First-principles data

* rock-salt VN in Fm-3m: LDA bulk modulus 363 GPa [lab value: VN (Fm-3m): bulk modulus 267.7 GPa (film, from elastic constants measured by line-focus acoustic microscopy)]
* Au$_3$Cu$_5$Sn$_8$ in #164: SevenNet-0 (machine-learned potential) bulk modulus 76 GPa
* ordered CdS$_{0.5}$Se$_{0.375}$Te$_{0.125}$ in #156: Stillinger-Weber (force field) bulk modulus 56 GPa
* Ca$_3$AsI$_3$ in #221: PET-MAD-S 1.6 (machine-learned potential) bulk modulus 31 GPa
* inverse perovskite Ba$_3$PbO in #221: rSCAN bulk modulus 38 GPa
* Ga$_2$AlN$_3$ in #71: PET-MAD-S 1.6 (machine-learned potential) bulk modulus 263 GPa
* B2 TiRu: PET-OMat-S (machine-learned potential) bulk modulus 206 GPa
* TiTa$_2$NbCo$_8$ in #156: SevenNet-l3i5 (machine-learned potential) bulk modulus 218 GPa
* AgScSe$_2$ in #123: PET-OMat-S (machine-learned potential) bulk modulus 75 GPa
* Co$_2$PtPd in #65: PET-OMat-S (machine-learned potential) bulk modulus 154 GPa
* Co$_5$Ag$_6$Al in #156: PET-OMat-S (machine-learned potential) bulk modulus 115 GPa
* Ga2InP2Sb in P3m1: LDA bulk modulus 68 GPa
* NaLaBi in #139: MACE-MPA-0 (machine-learned potential) bulk modulus 24 GPa
* ordered In$_{0.75}$Ga$_{0.25}$S in #156: PBE+D3(BJ) bulk modulus 31 GPa
* ReBC in #186: PET-OMat-S (machine-learned potential) bulk modulus 365 GPa
* B2 FeRh in Pm-3m: PBE bulk modulus 196 GPa